{"formula": "LiAuH2", "sg": "R-3m", "case": "-3% uniaxial strain along [11-20]", "xc": "r2SCAN", "remark": "without LO-TO splitting", "highest zone-center phonon frequency [cm-1]": 2050}
{"formula": "tetragonal SrTiO₃", "sg": "#140", "observed": "SrTiO3 (cubic perovskite, Pm-3m): highest zone-centre phonon 546 cm⁻¹ (earlier experimental reports)", "xc": "rigid-ion Morse (force field)", "remark": "doubtful: the result may have an error that comes from the set-up or the analysis; without LO-TO splitting", "highest zone-center phonon frequency [cm-1]": 689}
{"formula": "CdSn₄S₅", "sg": "#79", "xc": "SevenNet-l3i5 (machine-learned potential)", "lowest optical phonon at the zone centre (negative if imaginary) [cm⁻¹]": 37.95}
{"formula": "tetragonal HfO₂", "case": "-1.5% biaxial strain in the (110) plane", "observed": "unstrained HfO2 (monoclinic, P21/c): smallest direct gap 5.61 eV (powder, 300 K, diffuse reflectance)", "xc": "GLLB-SC", "calculated smallest direct gap [eV]": 7.823}
{"formula": "KHg₂BSe₂S₂", "sg": "#31", "case": "on the lattice of AgHg2BSe2S2", "xc": "WC", "calculated smallest direct gap [eV]": 0.681}
{"formula": "AgAl₅", "sg": "#189", "xc": "PBEsol", "lowest optical phonon at the zone centre (negative if imaginary) [cm⁻¹]": 86.06}
{"formula": "TaAu", "sg": "#129", "case": "+1.2% uniaxial strain along [100]", "xc": "r2SCAN", "remark": "without LO-TO splitting", "highest zone-center phonon frequency [cm-1]": 182}
{"formula": "Cd₃SnS₄", "sg": "#121", "case": "on the lattice of Cd3SnSe4", "xc": "PBEsol", "calculated band gap [eV]": 1.22}
{"formula": "Ag5InO4", "sg": "P2/m", "xc": "LDA", "density of states within about 0.2 eV of the Fermi level [states/eV per atom]": 0.405}
{"formula": "NbTiGeSi3", "sg": "C2", "xc": "HISS", "calculated band gap [eV]": 0.00}
{"formula": "K₂MgZrS₄", "sg": "#10", "xc": "HSE06", "remark": "without LO-TO splitting", "highest zone-center phonon frequency [cm-1]": 328}
{"formula": "RbVOCl4", "sg": "C2", "xc": "SOGGA", "bulk modulus [GPa]": 9}
{"formula": "Nb₂Ta₂CN₃", "sg": "#6", "xc": "SevenNet-l3i5 (machine-learned potential)", "volume [Å³/atom]": 11.1}
{"formula": "NaAlH4", "sg": "Cmcm", "observed": "NaAlH4 (I41/a): highest zone-centre phonon 1762 cm⁻¹ (Raman)", "xc": "PBEsol", "remark": "without LO-TO splitting", "highest zone-center phonon frequency [cm-1]": 1804}
{"formula": "TiPtFeAl", "sg": "#119", "xc": "PBEsol+DMFT", "largest lasting moment of a d shell in the paramagnet [μB]": 1.094, "largest instantaneous moment of a d shell [μB]": 1.898, "mass enhancement of the quasiparticles": 2.692}
{"formula": "LaLuCN₂O₂", "sg": "#156", "xc": "r2SCAN", "mean electron effective mass [m_e]": 0.80}
{"formula": "GaN", "sg": "#36", "observed": "GaN (hexagonal, P63mc): shear modulus 121 GPa (Voigt average of measured single-crystal stiffnesses); GaN (wurtzite, P63mc): Young's modulus 287 GPa", "xc": "PET-OMAD-S (machine-learned potential)", "shear modulus (Hill average) [GPa]": 102.5, "Young's modulus (Hill average) [GPa]": 258.9, "elastic constant C11 [GPa]": 333.4, "elastic constant C12 [GPa]": 130.2, "elastic constant C13 [GPa]": 86.38, "elastic constant C33 [GPa]": 366.8}
{"formula": "Ti₄MoWAl₆", "sg": "#12", "xc": "PBEsol", "lowest optical phonon at the zone centre (negative if imaginary) [cm⁻¹]": 122.5}
{"formula": "Si5C3", "sg": "R3m", "case": "+2% uniaxial strain along [0001], other dimensions held", "xc": "r2SCAN", "mean distance to the nearest neighbour [Å]": 1.902, "shortest distance from C to its first shell of neighbours [Å]": 1.652, "longest distance from C to its first shell of neighbours [Å]": 1.934}
{"formula": "Rb₂PdF₃Br", "sg": "#38", "xc": "r2SCAN", "remark": "doubtful", "hole mass (harmonic mean over directions) [m_e]": 2.392}
{"formula": "BaZn₂P₂", "sg": "#69", "xc": "HSEsol", "density of states within about 0.4 eV of the Fermi level [states/eV per atom]": 0.256}
{"formula": "Zr2AuGa", "sg": "I4/mmm", "xc": "r2SCAN", "remark": "doubtful", "Drude plasma energy (mean over directions) [eV]": 5.081, "Drude plasma energy (in the basal plane) [eV]": 5.505}
{"formula": "ZrNbMoPd", "sg": "F-43m", "xc": "r2SCAN", "formation energy [eV/atom]": -0.21}
{"formula": "TaW2Ga", "sg": "P4/mmm", "xc": "PET-OMAD-S (machine-learned potential)", "elastic constant C44 [GPa]": 92.85, "Poisson's ratio (Hill average)": 0.325, "longitudinal speed of sound in a polycrystal [km/s]": 4.619, "transverse speed of sound in a polycrystal [km/s]": 2.354, "elastic Debye temperature [K]": 313.0}
{"formula": "ordered Mg₀.₇₅Zn₀.₂₅O", "sg": "#221", "case": "-4.5% uniaxial strain along [111]", "xc": "PBEsol", "energy relative to the unstrained cell [meV/atom]": 18.81, "uniaxial stress, positive in tension [GPa]": -13.46}
{"formula": "Nb4Rh", "sg": "I4/m", "xc": "PBEsol", "elastic constant C33 [GPa]": 302.5, "elastic constant C44 [GPa]": 60.08, "Poisson's ratio (Hill average)": 0.345, "longitudinal speed of sound in a polycrystal [km/s]": 5.648, "transverse speed of sound in a polycrystal [km/s]": 2.745, "elastic Debye temperature [K]": 359.3}
{"formula": "LaAgGa2Al", "sg": "Imm2", "xc": "PBEsol", "remark": "without LO-TO splitting", "highest zone-center phonon frequency [cm-1]": 277}
{"formula": "TiS₂", "sg": "#186", "case": "+0.8% biaxial strain in the (0001) plane", "observed": "unstrained TiS2 (C2/m): volume 39.12 Å³/atom (diffraction)", "xc": "HSE06+D3(BJ)", "volume [Å³/atom]": 18.5}
{"formula": "ZnCN2", "sg": "I-42d", "xc": "optB88-vdW", "formation energy [eV/atom]": -0.14}
{"formula": "Ta₃NbHf₂C₆", "sg": "#156", "case": "on the lattice of Ta3NbTi2C6", "xc": "HSE06", "density of states within about 0.4 eV of the Fermi level [states/eV per atom]": 0.220}
{"formula": "Ca2NiPtGa", "sg": "Imm2", "xc": "HSE06", "calculated band gap [eV]": 0.00}
{"formula": "Cu2InGaTe4", "sg": "I-4", "case": "at 8 GPa", "observed": "Cu2InGaTe4 (alloy, I-42d): band gap 1.27 eV (film, optical absorption)", "xc": "r2SCAN", "calculated band gap [eV]": 1.04}